First-principles data

In the lab, unstrained Co0.75Mn0.25 (alloy, Fm-3m) shows a saturation moment per atom of 0.5 μB (magnetisation). We ran GGA-PBE on MnCo3 (space group P4/mmm) (+2% biaxial strain parallel to (001), zero out-of-plane strain) and found that its total magnetic moment per atom is 2.14 μB/atom.
When Ba5Ni4NO13 (space group Pm) is calculated with PBE+U, the total magnetic moment per atom is 0.22 μB/atom.
We ran LDA on TiSi2 (space group Fm-3m) (remark: doubtful) and found that its total magnetic moment per atom is 0.00 μB/atom.
Measurements on Ni (Fm-3m) find a saturation moment per atom of 0.604 μB (extrapolated to 0 K). We ran GGA-PBE on Ni and found that its total magnetic moment per atom is 0.67 μB/atom.